Crystal  Space group  Case  Theory  Volume [Å³/atom]  experiment
CdHgSTe  P3m1  +0.5% biaxial strain in the (11-20) plane  GGA-PBEsol  29.7  -
alpha-Ga2O3  R-3c  -2.4% biaxial strain in the (10-10) plane  GFN1-xTB (tight binding)  10.2  unstrained Ga2O3 (C2/m): volume = 10.44 Å³/atom (273 K, diffraction)